Computed values

Within DFT-PBEsol, GaLiS4Ta [No. 74] is found to have a formation energy of -0.9 eV atom⁻¹.
A neutral vacant S site (Va_S) (site 2 of 5) in ordered WS1.25Se0.75 [No. 6] (24-atom cell, μ_i = μ_i(pure element)) was studied in DFT-PBE (remark: doubtful: it includes the strain energy of another functional's geometry), where its E_f equals 3.2 eV.
Within MACE-MPA-0 (machine-learned potential), neutral antisite Fe on the Li sublattice (Fe_Li) in Cl4FeLi2 [No. 65] (28-atom cell, μ_i = μ_i(pure element)) is found to have an E_f of 3.7 eV.
A neutral Te interstitial in WMo3Se2Te6 [Pmm2] (24-atom cell) was studied in rev-vdW-DF2, where its maximum change in position of a host atom equals 2.838 Å.
Within DFT-PBEsol, CdB2HfO6 [R-3] is found to have a lattice constant a of 4.901 Å and a cell length c of 15.55 Å.
In the lab, AlAs (F-43m) shows an electron affinity of 3.5 eV (approximate value). Within DFT-r2SCAN, zincblende AlAs(1 1 0) surface [No. 216] (film thickness 6.1 Å) is found to have an electron affinity of 5.0 eV.
Within DFT-PBEsol, the (110) surface of TaC [F-43m] (6.8 Å film) is found to have an electron affinity of 4.2 eV.
Within WC, MgMnS2(0 1 0) surface [No. 8] (film thickness 7.3 Å) (remark: not the ground state) is found to have an electron affinity of 4.5 eV.
AlAs3Ga4P2(1 0 0) surface [No. 119] (film thickness 7.9 Å) was studied in PET-OMat-S (machine-learned potential), where its surface energy per unit area equals 0.6 J/m^2.
GeN2Zn(10-10) surface [No. 166] (film thickness 4.3 Å) was studied in DFT-PBE, where its work function φ equals 5.1 eV.
When bulk Cl2Mg (R-3m) is measured, the band gap is 9.2 eV. A two-dimensional structure of CdI2-type Cl2Mg (2-layer) was studied in HSE06@PBE, where its calculated E_g^dir equals 7.306 eV.
Pt [Fm-3m] was studied in DFT-r2SCAN (remark: doubtful), where its DOS within ~0.4 eV of E_F equals 1.483 states/eV per atom.
A two-dimensional structure of 1T-SSeSn (1L nanosheet) was studied in HSE06@PBE, where its calculated E_g^dir equals 2.098 eV.
A neutral Li interstitial in Li [R-3m] (under +2% of biaxial strain in the (111) plane, 36-atom cell, from the pure elements) was studied in DFT-PBEsol, where its E_f equals 0.7 eV.
Within r²SCAN+D3(BJ), a two-dimensional structure of rhombohedral Sb2Te3 (2-layer) is found to have an electron effective mass m* of 0.10 m_e.
KRbSn2O3 [R-3m] was studied in DFT-PBE, where its electron effective mass m* equals 0.24 m_e.
Within DFT-PBEsol, N3Ti2Zr [No. 164] is found to have a DOS within ~0.4 eV of E_F of 0.371 states/eV per atom.
CuPt-ordered Ga0.5Al0.5As(11-20) surface (film thickness 10.2 Å) was studied in DFT-PBE, where its mean nearest-neighbor separation equals 2.472 Å, its height difference between the highest and lowest nuclei in the film equals 8.618 Å and its closest atom–atom distance equals 2.445 Å.
Within DFT-PBE, Ge2PdPt(0 1 0) surface [No. 31] (film thickness 11.6 Å) is found to have a surface energy per unit area of 1.3 J/m^2.
Within DFT-PBEsol, Zintl phase NaTl(0 0 1) surface (film thickness 15.0 Å) is found to have a mean nearest-neighbor separation of 3.264 Å, a height difference between the highest and lowest nuclei in the film of 13.89 Å and a closest atom–atom distance of 3.229 Å.
Within GFN1-xTB (tight binding), AlGaIn4N6 [No. 8] is found to have a cell volume per atom of 16 A^3/atom.
AsSZn(0 1 0) surface [No. 62] (film thickness 7.4 Å) was studied in DFT-r2SCAN, where its electron affinity equals 4.5 eV.
A neutral vacant Bi site (Va_Bi) in BiO4Sb [No. 65] (24-atom host supercell) was studied in DFT-PBEsol (remark: doubtful: the moment doesn't fit the electron count, so bands are partly filled on this k-mesh), where its total magnetization of the cell equals 0.509 Bohr magnetons and its maximum spin magnetic moment on a single atom equals 0.054 Bohr magnetons.
BiS3Sb [No. 8] was studied in PBE+D3(BJ), where its directionally averaged hole effective mass (harmonic mean) equals 0.784 m_e.
Substitutional In on the Si site (In_Si) in ordered Pt2Ge0.5Si0.5 [No. 12] (substituted fraction x = 1/4) was studied in PET-OMAD-S (machine-learned potential), where its energy of substitution equals 1.8 eV.
Substitutional O on the N site (O_N) (site 3 of 3) in CN5Zr6 [No. 10] (substituted fraction x = 1/10) was studied in MACE-MPA-0 (machine-learned potential), where its energy of substitution equals -1.6 eV.
Within DFT-PBEsol, AlC2InSc6 [No. 123] is found to have a lattice constant a of 4.488 Å and a cell length c of 8.977 Å.
Measurements on CuN2P (I-42d) find a = 4.503, c = 7.616 Å (powder X-ray diffraction). Within DFT-r2SCAN, CuN2P [No. 122] is found to have a lattice constant a of 4.460 Å, a cell length c of 7.671 Å, a density of 5.333 g/cm^3, a mean nearest-neighbor separation of 1.757 Å and a closest atom–atom distance of 1.643 Å.
A (111) thin film of LiZn (film thickness ~14 Å) was studied in DFT (LDA), where its work function φ equals 4.2 eV.
Within DFT-PBE, Pd3Zn(0001) surface [No. 194] (film thickness 9.0 Å) is found to have a surface energy per unit area of 1.2 J/m^2.
Neutral antisite Se on the W sublattice (Se_W) in Se2W [No. 194] (-1.2% biaxial (0001) strain, 24-atom supercell, W-rich conditions) was studied in PBE+D3(BJ), where its E_f equals 5.9 eV.
Substitutional In on the Sn site (In_Sn) in Si5Sn [No. 10] (substituted fraction x = 1/4) was studied in MACE-MPA-0 (machine-learned potential), where its energy of substitution equals 0.3 eV.